First-principles data

compound & symmetry & system & functional & remark & result & experiment \\
\hline
In$_{2}$ZnSc & Cmcm & (001) slab, 5.0 Å film & DFT-r2SCAN & - & surface energy 0.74 J m-2 & - \\
1T-PdSe2 & P-3m1 & sheet, 2 layers & DFT (LDA) & doubtful & E$_{vac}$ − E$_{F}$ 5.22 eV & PdSe2 (puckered pentagonal layered, Pbca): work function 4.88 eV (film, 20 layers, Kelvin probe force microscopy) \\
ordered pyrite sodium superoxide & - & - & r2SCAN+D4 & doubtful: it includes the strain energy of another functional's geometry & enthalpy of formation -0.77 eV per atom & NaO2 (Fm-3m): formation enthalpy -260 kJ/mol, or -0.8982 eV/atom (298 K) \\
Y8P4Se3 & C2/m & neutral P vacancy (site 2 of 3), 30-atom cell & DFT-r2SCAN & - & average outward displacement of the defect's nearest neighbors 0.035 Å; maximum host-atom displacement 0.043 Å & - \\